First-principles data

At the PET-OMat-S (machine-learned potential) level, Al$_3$Rh$_2$Fe (space group No. 123) shows a volume of 13 Å³ per atom.
According to r²SCAN, ScLaO$_2$Se (space group No. 63) has a volume of 18 Å³ per atom.
At the HSE level, CoMgLi$_2$F$_6$ (space group No. 146) shows a volume of 10 Å³ per atom.
At the vdW-DF3-opt1 level, Sn$_2$YLa (space group No. 6) shows a volume of 29 Å³ per atom.
According to MACE-MPA-0 (machine-learned potential), Nb (space group No. 194) has a volume of 19 Å³ per atom. As measured, Nb (Im-3m) has a volume of 17.98 Å³/atom (diffraction).
According to GGA-PBEsol, MoGe (space group P213) has a volume of 15 Å³ per atom.
According to EAM (force field), Al$_2$Ag$_3$NiCu$_2$ (space group No. 6) has a volume of 15 Å³ per atom.
According to WC, ZnCaBa (space group No. 12) (remark: doubtful: it relaxed to a cell whose proportions differ from the given one's by over 8%) has a volume of 35 Å³ per atom.